[HSE06] columbite MgNb2O6: aa component of the lattice thermal conductivity tensor at room temperature (phonon Boltzmann equation, DFT-HSE06) = 4.72 W/(m·K), bb component of the lattice thermal conductivity tensor at room temperature (BTE with HSE06 force constants) = 4.56 W/(m·K), κL along c at room temperature (HSE06, phonon BTE) = 7.68 W/(m·K), Λ50 at room temperature (phonon BTE, HSE06) = 31.4 nm, mean phonon thermal conductivity κph at room temperature for isotopically pure material (Boltzmann transport, HSE06) = 5.69 W/(m·K), four-phonon scattering fraction for heat-carrying phonons at room temperature (BTE, HSE06) = 3.5 %
[Boltzmann equation in r2SCAN+rVV10] AgCuZnSiTe4 (space group I-4): off-diagonal share of the lattice thermal conductivity at room temperature from r2SCAN Boltzmann transport = 3.00 %, ratio of κL in the most conductive direction to that in the least conductive at room temperature (Boltzmann transport, r²SCAN) = 1.28, κ_lat along the lowest-conductivity axis (T = 300 K, BTE, r²SCAN) = 2.34 W/(m·K), mean phonon Γ/ω at room temperature (r2SCAN BTE) = 1.97 %, average lattice thermal conductivity at room temperature from the Boltzmann transport equation with r2SCAN = 2.77 W/(m·K)
[phonons alone in PBEsol, with the spins held in order, at 300 K] alpha-Fe6Ga5: electron mean free path due to electron-phonon scattering at room temperature = 4.8 nm, phonon-limited electrical resistivity at room temperature = 78.39 micro-ohm cm
[r2SCAN+rVV10] CuGa3As2Te2(001) surface (space group C2): surface energy per unit area = 0.7 J m⁻²
[optB86b-vdW] Zr4ON3 (space group Cmmm): density = 7.31 g cm⁻³, E_hull (compound itself excluded from the hull) = 48 meV per atom, Fermi-level density of states = 0.36 per eV per atom
[r2SCAN+D4] Sb2Cl7F3 (space group C2): formation enthalpy = -1.4 eV atom⁻¹
[r²SCAN] Tb-Pt-Al compound Tb2Pt3Al5 (space group Cmc21): bulk modulus K = 124 GPa
[Meep, on r2SCAN+U with the gap of HSE06] Rb2V3O8 (rubidium vanadium oxide) (space group P4bm): polarization contrast ratio of the wire grid at a wavelength of 248 nm = 3.0 dB, wire grid polariser transmission at 248 nm = 89 %
[r²SCAN] Ca3Ti2O7 (space group Cmcm), (001) surface: surface energy per unit area = 1.1 J m⁻²
[r²SCAN] Y-Ag-Pb compound YAgPb (space group P-62m), (11-20) surface: surface energy per unit area = 1.0 J m⁻²
[r²SCAN] LaRuGe3 (lanthanum ruthenium germanide) (space group I4mm): shear elastic modulus = 53 GPa, Young's modulus (Y) = 135 GPa
[r²SCAN] Sc3RhO (scandium rhodium oxide) (space group Cmcm): bulk modulus K = 125 GPa
[r²SCAN] SrZn2O3 (space group Pmn21), temperature: 300: largest eigenvalue of κ_lat (r2SCAN, phonon BTE, T = 300 K) = 7.81 W/(m·K), isotopically pure average lattice thermal conductivity at room temperature (r2SCAN, BTE) = 6.37 W/(m·K), four-phonon contribution to the total scattering rate of heat-carrying phonons at room temperature (BTE, r2SCAN) = 10.4 %, phonon mean free path at 50% cumulative lattice thermal conductivity at room temperature (BTE, r2SCAN) = 28.4 nm, phononic thermal conductivity κph parallel to the crystallographic a axis at room temperature from the BTE at the r2SCAN level = 7.81 W/(m·K), phonon thermal conductivity along b at room temperature from r²SCAN Boltzmann transport calculations = 5.40 W/(m·K)
[r2SCAN+U] Ca3Mg2Fe(CO3)6 (space group P-1): magnetization M = 0.0 μ_B/atom
[HSE06 with spin-orbit coupling] K-Au-Bi compound K2AuBi (space group Cmcm): E_inv (HSE06, negative for inverted bands) = 1.53 eV, bandgap calculated using HSE06 with SOC = 1.27 eV, HSE06 topologically non-trivial gap = 0.00 eV
[Boltzmann equation in r2SCAN] monoclinic Li2TiO3: ratio of κL in the most conductive direction to that in the least conductive at room temperature (Boltzmann transport, r²SCAN) = 1.50, κ_lat along the lowest-conductivity axis (T = 300 K, BTE, r²SCAN) = 2.35 W/(m·K), mean phonon Γ/ω at room temperature (r2SCAN BTE) = 7.17 %, orientationally averaged κ_lat at room temperature from r2SCAN = 3.01 W/(m·K); vs experimental value: thermal conductivity = 3 W/(m K) (polycrystal, 300 K, laser flash diffusivity and heat capacity)
[r²SCAN] Ca3CrN3 (space group Cmcm): bulk modulus K = 94 GPa
[r²SCAN] Sr-Zn compound Sr3Zn2 (space group Cmmm): density = 3.59 g cm⁻³, E_coh per atom = 1.82 eV atom⁻¹
[r²SCAN] Hf-Fe-Al compound Hf2Fe3Al (space group R-3m): calculated E_gap = 0.0 eV
[r2SCAN+rVV10] Ca7Bi3O2 (calcium bismuth oxide) (space group I4/mmm): shear elastic modulus = 27 GPa, Young's modulus (Y) = 68 GPa
[HSEsol] Mg5Te4S (space group I-4m2): optical permittivity ε_opt = 4.87, lowest Γ-point optical vibrational wavenumber = 40 cm⁻¹, highest Γ-point phonon frequency including LO–TO splitting = 337 cm⁻¹
[r2SCAN+U] Fe7Si4O16 (space group P21/c): phonon mean free path at 50% cumulative lattice thermal conductivity at room temperature (BTE, r2SCAN+U) = 39.9 nm, four-phonon scattering fraction for heat-carrying modes at room temperature from the Boltzmann transport equation with r2SCAN+U = 5.3 %
[r2SCAN+rVV10] TlIn3Se4 (space group I422), (110) surface: ionisation energy = 4.5 eV
[r2SCAN+U] Er2Cu9Ti12O36 (space group P-3): bulk modulus K = 230 GPa